Task: estimate the r2SCAN meta-GGA result for tantalum monophosphide in I41md.
Answer: bulk elastic modulus 212 GPa
When TaP (I41md) is measured, the bulk modulus is 225 GPa (synchrotron XRD in a diamond anvil cell).

Task: estimate the WC result for wurtzite CdTe in P63mc.
Answer: bulk elastic modulus 42 GPa
When CdTe (F-43m) is measured, the bulk modulus is 42.1 GPa.

Task: estimate the DFT (PBE) result for vacancy-ordered double perovskite cesium hexaiodotellurate(IV).
Answer: bulk elastic modulus 14 GPa

Q: What does r2SCAN meta-GGA give for 6H-zinc monosulfide in P63mc?
A: The bulk elastic modulus is 78 GPa.
Measurements on ZnS (sphalerite, F-43m) find a bulk modulus of 75.2 GPa.

Q: What does PET-OMat-S (machine-learned potential) give for CrFeN2 in P-4m2?
A: The bulk elastic modulus is 198 GPa.

Task: estimate the PET-OMat-S (machine-learned potential) result for BaSnO3 in Pm-3m (on the lattice of BaFeO3).
Answer: bulk elastic modulus 229 GPa
Experiment gives unstrained BaSnO3 (cubic, Pm-3m) a bulk modulus of 146 GPa (ceramic).

Q: What does PET-MAD-S 1.6 (machine-learned potential) give for Ag1 Sn3 in Pm-3m?
A: The bulk elastic modulus is 53 GPa.

Task: estimate the DFT-LDA result for Li2NaAs in Fm-3m.
Answer: bulk elastic modulus 40 GPa

Q: What does MACE-MPA-0 (machine-learned potential) give for C1 Mo1 N1 Zr1 in P3m1?
A: The bulk elastic modulus is 235 GPa.

Task: estimate the DFT (PBEsol) result for B1 Li1 O4 Pb1 in I-4.
Answer: bulk elastic modulus 76 GPa

Task: estimate the DFT (PBE) result for SnOS in P213.
Answer: bulk elastic modulus 89 GPa

Task: estimate the DFT-LDA result for bcc elemental antimony.
Answer: bulk elastic modulus 70 GPa
Experimentally, Sb (R-3m) has a bulk modulus of 38.3 GPa (measurement temperature between 1 and 300 K).